When Mg3NSb (Pm-3m) is calculated with DD-r²SCANH, the computed Eg^dir is 1.647 eV. As measured, Mg3NSb (Pm-3m) has a smallest direct gap of 1.3 eV (film, 295 K, optical absorption onset).

We ran PET-OMAD-S (machine-learned potential) on half-Heusler LiCaP and found that its lowest ω_opt(Γ) (< 0 if imaginary) is 265.4 cm^-1.

When KRbAgRhF6 (F-43m) is calculated with DFT (PBEsol), the GH is 13.38 GPa, the Young's modulus (Voigt–Reuss–Hill average) is 37.19 GPa, the maximum zone-centre vibrational frequency of the computational cell is 506.3 cm^-1, the ν_VRH is 0.390, the polycrystalline longitudinal elastic wave velocity vl is 3.976 km/s and the vt (polycrystal) is 1.690 km/s.

When Sc5Al2N7 (R-3m) (+0.5% biaxial strain in the (0001) plane) is calculated with PET-OMAD-S (machine-learned potential), the mean atomic volume is 10 A^3/atom.

When AgCu5 (R32) is calculated with r²SCAN+SOC, the mean atomic volume is 12 A^3/atom.

We ran r2SCAN meta-GGA on YVCu2Te4 (P2/m) and found that its calculated density is 6.066 g/cm^3, its average nearest-neighbour interatomic distance is 2.656 Å, its a is 6.846 Å, its b-axis lattice constant is 4.257 Å, its unit cell dimension c is 7.310 Å and its β angle of the conventional unit cell is 92.88 deg.

When Pd3Cu2Ge (Cmmm) (-3% uniaxial strain along [010]) is calculated with DFT (PBEsol), the N(E) within ~0.2 eV of EF is 0.257 states/eV per atom, the energy difference ΔE with respect to the unstrained lattice is 4.560 meV per atom and the uniaxial stress (+ tensile, − compressive) is -3.555 GPa.

We ran r2SCAN meta-GGA on Cd2SeS (P-4m2) (1 + 1 superlattice) (remark: doubtful) and found that its directionally averaged lattice thermal conductivity κL at 300 K is 9.352 W/(m·K) and its mean κ_lat of the monoisotopic crystal at T = 300 K is 9.670 W/(m·K).

When C2H2O4 (P21/c) (at 4 GPa) is calculated with DD-PBE0, the computed Eg^dir is 7.072 eV.

We ran DFT-LDA on ordered Ge2.5Si0.5N4 (F-43m) and found that its direction-averaged optical dielectric constant is 6.485, its zero-frequency electronic refractive index (directional average) is 2.547 and its signed birefringence (nε − nω) is 0.000.

When Sc2AlN3 (P-3m1) is calculated with r2SCAN meta-GGA (remark: without LO-TO splitting), the maximum zone-center phonon frequency (no LO-TO splitting) is 718 cm^-1.

When Mn2CoIn (F-43m) is calculated with HSE06 hybrid DFT (remark: not the ground state), the mean atomic volume is 17 A^3/atom.

When Sr2ZnTeO6 (C2/m) is calculated with DFT (PBEsol), the static k value is 18. Measurements on it find a static permittivity of 14.1 (powder).

When Zr6Al2GaC3 (C2/m) is calculated with DFT (PBEsol), the mean atomic volume is 17 A^3/atom.

When C15 Laves phase TaV2 (+1.6% biaxial strain in the (111) plane) is calculated with HISS, the mean atomic volume is 15 A^3/atom. Measurements on unstrained TaV2 (Fd-3m) find a volume of 15.29 Å³/atom (diffraction).

We ran r²SCAN+D3(BJ) on Bi3AlS6 (R3m) and found that its calculated density is 5.853 g/cm^3, its average nearest-neighbour interatomic distance is 2.663 Å, its a is 3.856 Å, its unit cell dimension c is 55.94 Å and its mean first-shell distance at the S site is 2.756 Å.

We ran GAM on ordered In0.5Ga0.5As0.75Sb0.25 (P3m1) (at 0.5 GPa) and found that its lowest ω_opt(Γ) (< 0 if imaginary) is 31.07 cm^-1.

When fergusonite lutetium niobate is calculated with DFT-LDA (remark: doubtful: it includes the strain energy of another functional's geometry), the formation enthalpy is -3.4 eV atom⁻¹.

When AsOF (Pna21) (+1% uniaxial strain along [001]) is calculated with rVV10 (remark: doubtful: it relaxed to a cell whose proportions differ from the given one's by over 8%), the mean atomic volume is 17 A^3/atom.

When CsRb2Au3As2 (R-3m) is calculated with HSE06 hybrid DFT, the computed Eg^dir is 1.817 eV and the mh* (harmonic average over directions) is 0.611 m0.

We ran r2SCAN meta-GGA on BaPtZn (P63/mmc) (+1% uniaxial strain along [11-20]) (remark: without LO-TO splitting) and found that its maximum zone-center phonon frequency (no LO-TO splitting) is 171 cm^-1.

We ran vdW-DF3-opt1 on Ti2NbNi (Cmmm) and found that its mean atomic volume is 15 A^3/atom.

When Sb2S3 (R-3m) is calculated with HSE06+D3, the computed Eg^dir is 0.895 eV. As measured, Sb2S3 (Pnma) has a smallest direct gap of 1.72 eV (single crystal, optical absorption).

We ran r2SCAN meta-GGA on Na2LaO6I (R-3) (-1% biaxial strain in the (11-20) plane) and found that its mean atomic volume is 14 A^3/atom.

When Al6N5P (P31m) (-1.2% biaxial strain in the (0001) plane) is calculated with LAK, the mean atomic volume is 12 A^3/atom.

When ordered BaScAgS2Te0.5Se0.5 (Amm2) is calculated with DFT (PBEsol), the formation enthalpy is -1.4 eV atom⁻¹.

We ran r2SCAN meta-GGA on ordered ZnSe0.75Te0.25 (I-42m) and found that its mh* (harmonic average over directions) is 0.265 m0.

When Sr2RhGa (R3m) is calculated with r2SCAN meta-GGA, the N(E) within ~0.2 eV of EF is 0.674 states/eV per atom, the intraband plasma frequency ωp (isotropic average) is 3.780 eV, the ab-plane unscreened plasma frequency is 4.151 eV, the intraband plasma frequency ωp (E ∥ c) is 2.900 eV, the directionally averaged resistivity–mean free path product is 19.10 10⁻¹⁶ Ω m² and the in-plane ρλ product is 16.77 10⁻¹⁶ Ω m².

When LaAu2Zn2 (I4/mmm) (+1.5% uniaxial strain along [001], other dimensions held) is calculated with MACE-MPA-0 (machine-learned potential), the lowest ω_opt(Γ) (< 0 if imaginary) is 49.25 cm^-1.

We ran HSE06 hybrid DFT on In3TiRh4 (P4/mmm) and found that its C33 is 229.7 GPa, its C44 is 83.31 GPa, its ν_VRH is 0.327, its polycrystalline longitudinal elastic wave velocity vl is 5.144 km/s, its vt (polycrystal) is 2.611 km/s and its ΘD (elastic) is 346.6 K.

We ran r2SCAN meta-GGA on MoB-type tungsten monoboride and found that its mean atomic volume is 10 A^3/atom. Measurements on WB (I41/amd) find a volume of 10.27 Å³/atom (diffraction).

We ran PET-OMAD-S (machine-learned potential) on tetra-auricupride (AuCu) (+1% uniaxial strain along [100]) (remark: without LO-TO splitting) and found that its maximum zone-center phonon frequency (no LO-TO splitting) is 197 cm^-1.